Computed values

Calculations on Li₁₂B₂P₃O₄(PO₄)₃ (P2₁, #4) with an independent-particle absorption spectrum (r²SCAN, shifted to HSE06's gap) yield a calculated absorption onset relative to the band gap of 0.66 eV, a birefringence (λ = 589 nm) of 0.371 and a RI at 589 nm of 1.96.
With r2SCAN, we obtain for MgAl₂S₄ (magnesium aluminum sulfide) (Cmcm, #63) a calculated bandgap energy of 3.56 eV. As measured, MgAl2S4 (Pnma) has an optical gap of 4.33 eV (at 13 K, by optical absorption, on a single crystal).
Calculations on Mg₃GeN (Pm3̄m, #221) with r2SCAN yield a ΔEf of -0.52 eV per atom.
With r²SCAN+rVV10, we obtain for a (210) slab of BaScSb₂ (barium scandium antimonide) (P2₁/c, #14) a specific surface energy of 0.70 J/m^2.
With phonons at Γ and the response to a field (r²SCAN+rVV10), we obtain for ordered PbAs₀.₂₅P₀.₇₅ (P3̄, #147) (temperature: 600, bands: hse06, carriers: holes, doping: 19) an AMSET input static dielectric constant ε0 of 18.3 and an effective polar-mode energy Epo of 21 meV.
With HSE06, we obtain for Ga3Al5O12 (P1) a calculated minimum direct band gap of 5.56 eV, a calculated band-gap energy (incl. SOC) of 5.44 eV, a crystallographic density Dx of 4.58 g cm⁻³ and a formation energy with respect to competing phases of 8 meV per atom.
Calculations on La₃AgIn₂Se₈ (lanthanum silver indium selenide) (Pmc2₁, #26) with r2SCAN yield a magnetization M of 0.00 μB/atom.
Calculations on Dy₃MgThS₇ (dysprosium magnesium thorium sulfide) (Cm, #8) with PBEsol yield a ΔEf of -1.99 eV per atom.
Calculations on the (11-24) surface of ReRuB2 (P-6m2) with r2SCAN yield a work function φ of 4.31 eV.
With r²SCAN+D4, we obtain for Bi₄As₄O₁₁S (P1̄, #2) a volume of 16.1 Å3/atom.
Calculations on a (100) slab of GeSb₄SiO₇(BO₃)₂ (P1, #1) with r2SCAN yield a specific surface energy of 0.36 J/m^2.
With r2SCAN, we obtain for Fe₄Ru₄AlSi₇ (iron ruthenium aluminum silicide) (P4̄3m, #215) a crystallographic density Dx of 7.72 g cm⁻³, a formation energy with respect to competing phases of 72 meV per atom, a cohesive energy of the solid of 5.44 eV per atom and a density of states at the Fermi level of 0.14 per eV per atom.